Simulation summary

Crystal	Space group	System	Method	Calculated minimum direct band gap [eV]	observed
RbLiWO<sub>4</sub>	I-4	at the lattice parameters of CsLiWO<sub>4</sub>	evGW0@PBEsol	6.947	-
K2FCl	R-3m	-	hybrid DFT (HSE06)	6.335	-
3R-tungsten disulfide	-	-	HSE06+D3(BJ)	2.355	smallest direct gap 2.06 eV (3R, 77 K, A exciton transition energy, exciton binding not added)
tetragonal YNbO4	I41/a	-0.75% uniaxial strain along [001]	r²SCAN+D3(BJ)	4.517	unstrained YNbO4 (monoclinic fergusonite, C2/c): band gap 4.55 eV (powder, UV-vis diffuse reflectance)